Computed values

Formula & Symmetry & System & Theory & Remark & Highest zone-center phonon frequency [cm⁻¹] & lab value \\
\hline
NaBaSF & P4/nmm & - & r2SCAN+D4 & without LO-TO splitting & 324 & - \\
LiO8 & Cm & at 1.5 GPa & HSE06 & doubtful: it relaxed to a cell whose proportions differ from the given one's by over 8%; without LO-TO splitting & 1625 & - \\
Ag2Te2Se & C2/m & +2.4% shear strain between [100] and [010] & r2SCAN & without LO-TO splitting & 187 & - \\
Sn$_{6}$SiC & P3m1, #156 & - & LDA & without LO-TO splitting & 545 & - \\
TiNbZn$_{2}$ & P4/mmm, #123 & +2% uniaxial strain along [100] & r2SCAN & without LO-TO splitting & 293 & - \\
NiSi$_{2}$ & P4/mmm, #123 & - & rVV10 & without LO-TO splitting & 448 & - \\
RhCuGa$_{2}$ & I$\bar{4}$m2, #119 & - & PBEsol & without LO-TO splitting & 217 & - \\
TiNbCN & P4/mmm, #123 & - & PET-OMAD-S (machine-learned potential) & without LO-TO splitting & 608 & - \\
SrCuO$_{6}$I & P312, #149 & +0.75% uniaxial strain along [1-100] & SevenNet-0+D3(BJ) (machine-learned potential) & without LO-TO splitting & 639 & - \\
chalcopyrite CuInS2 & I-42d & -1.5% biaxial strain in the (001) plane & PBEsol & without LO-TO splitting & 326 & unstrained CuInS2 (I-42d): highest zone-centre phonon = 328 cm⁻¹ (infrared spectroscopy) \\
Cs$_{2}$RhClBr$_{5}$ & I4mm, #107 & - & PET-OMat-S (machine-learned potential) & without LO-TO splitting & 279 & - \\
KNaAu$_{2}$S$_{2}$ & Amm2, #38 & - & HSE06 & without LO-TO splitting & 340 & - \\
Cd$_{2}$OS & P3m1, #156 & at 0.5 GPa & LDA & without LO-TO splitting & 427 & - \\
TaTiMo$_{10}$ & P$\bar{1}$, #2 & - & PBEsol & without LO-TO splitting & 287 & - \\
AuScS$_{2}$ & R$\bar{3}$m, #166 & - & LDA & without LO-TO splitting & 429 & - \\
In4NPAs2 & P-42m & - & LDA & without LO-TO splitting & 433 & - \\